{"formula": "MnGa₂O₄", "sg": "I-4", "case": "substitutional lead on the gallium site (site 2 of 2), 1 in 10", "xc": "PBEsol+DMFT", "largest persistent d-electron local moment in the paramagnet [μB]": 4.816, "largest instantaneous d-shell magnetic moment [μB]": 4.835}
{"formula": "Ba2Bi2O7", "sg": "Imma", "case": "Ge substituting for Bi (site 1 of 2), 1 in 8", "xc": "HSE06", "theoretical largest energy gap near the Fermi level [eV]": 1.240, "theoretical energy separation between the highest filled and lowest empty states [eV]": 0.000}
{"formula": "Y₂NiAs₂", "sg": "P6₃/mmc", "case": "(11-20) surface plane, 6.1 Å film", "xc": "PBEsol", "E_surf [J/m²]": 1.58}
{"formula": "BaMnRhP₂", "sg": "I-4m2", "case": "neutral phosphorus vacancy, 25-atom cell, from the pure elements", "xc": "SevenNet-l3i5 (machine-learned potential)", "formation energy [eV]": 2.73}
{"formula": "RhPt₃Al₄", "sg": "R3", "case": "substitutional zinc on the platinum site, 1 in 12", "xc": "PBEsol", "ΔE_sub [eV]": 1.22}
{"formula": "ZrV₂N", "sg": "P4/nmm", "xc": "PBEsol", "cell volume per atom [A^3/atom]": 12.8}
{"formula": "ordered BaS₀.₂₅Se₀.₇₅", "sg": "R-3m", "case": "(11-20) surface plane, 4.6 Å film", "xc": "r2SCAN", "E_surf [J/m²]": 0.56}
{"formula": "hexagonal MgB₂", "case": "substitutional tin on the magnesium site, 1 in 24", "xc": "vdW-DF-cx", "remark": "doubtful: it includes the strain energy of another functional's geometry", "ΔE_sub [eV]": 2.13}
{"formula": "Mg₂Pt₃Pd₈", "sg": "P-1", "xc": "r2SCAN+SOC", "density of states N(E) averaged over approximately EF ± 0.4 eV [states/eV per atom]": 0.995}
{"formula": "B2 KF", "case": "(110) surface plane, 6.7 Å film", "xc": "HSE06", "E_surf [J/m²]": 0.31}
{"formula": "ordered In₀.₆Ga₀.₄P", "sg": "C2", "case": "(100) surface plane, 18.0 Å film", "xc": "PBEsol", "IP [eV]": 4.68}
{"formula": "Ba₂WO₅", "sg": "Pnma", "case": "substitutional scandium on the tungsten site, 1 in 4", "xc": "TPSSh", "theoretical largest energy gap near the Fermi level [eV]": 1.729, "theoretical energy separation between the highest filled and lowest empty states [eV]": 1.267, "total magnetization of the cell [μB]": 3, "highest spin magnetic moment among all atomic sites [μB]": 0.803, "experiment": "undoped Ba2WO5 (Pnma): band gap = 3.9 eV (powder, UV-vis diffuse reflectance)"}
{"formula": "Co2Pt2Ni3", "sg": "R3m", "case": "(11-20) surface, 6.5 Å film", "xc": "r2SCAN", "density of states N(E) averaged over approximately EF ± 0.2 eV [states/eV per atom]": 0.862, "spin polarization P close to the Fermi level [%]": -61.27, "highest spin magnetic moment among all atomic sites [μB]": 2.191}
{"formula": "LiMgN", "sg": "F-43m", "case": "(110) surface, 8.8 Å film", "xc": "sX-LDA", "EA [eV]": 2.83}
{"formula": "MgPb₆S₇", "sg": "C2/m", "xc": "HSE06", "cell parameter a [Å]": 13.19, "cell length b [Å]": 5.915, "c [Å]": 9.290, "calculated density [g/cm3]": 6.911, "mean NN distance [Å]": 2.768, "conventional unit-cell parameter β [degrees]": 98.47}
{"formula": "Ti₂PtNiAl₂", "sg": "P-6m2", "case": "neutral aluminum antisite on the platinum site, 36-atom cell, from the pure elements", "xc": "r2SCAN", "remark": "doubtful", "formation energy [eV]": 1.82}
{"formula": "MgAgCl₃", "sg": "P2₁/m", "case": "(110) surface plane, 13.1 Å film", "xc": "r2SCAN", "remark": "doubtful: it includes the strain energy of another functional's geometry", "E_surf [J/m²]": 0.23}
{"formula": "orthorhombic LaTaO₄", "case": "substitutional palladium on the tantalum site, 25% Pd", "xc": "Hartree-Fock", "remark": "doubtful: the cells may be in different spin or electronic states, so their differences needn't come from the stated change", "highest spin magnetic moment among all atomic sites [μB]": 1.008}
{"formula": "Rh₄Co", "sg": "C2/m", "case": "(100) surface plane, 11.4 Å film", "xc": "PBEsol", "total magnetic moment per atom [μB per atom]": 0.42}
{"formula": "MnAl", "sg": "Pm-3m", "xc": "PET-OMat-S (machine-learned potential)", "cell volume per atom [A^3/atom]": 12.7}
{"formula": "HfTi₂N", "sg": "Cmmm", "xc": "MACE-MPA-0 (machine-learned potential)", "formation energy per atom [eV per atom]": -1.02}
{"formula": "In₇As₂Sb₅", "sg": "P1", "case": "substitutional selenium on the arsenic site (site 2 of 2), 1 in 4", "xc": "PET-OMat-S (machine-learned potential)", "ΔE_sub [eV]": -0.47}
{"formula": "Zr₆Ru₂PtSi₆", "sg": "Immm", "xc": "vdW-DF2", "density of states N(E) averaged over approximately EF ± 0.4 eV [states/eV per atom]": 0.622}
{"formula": "CaYIr", "sg": "F-43m", "case": "(110) surface plane, 11.9 Å film", "xc": "PBEsol", "electron work function [eV]": 3.12}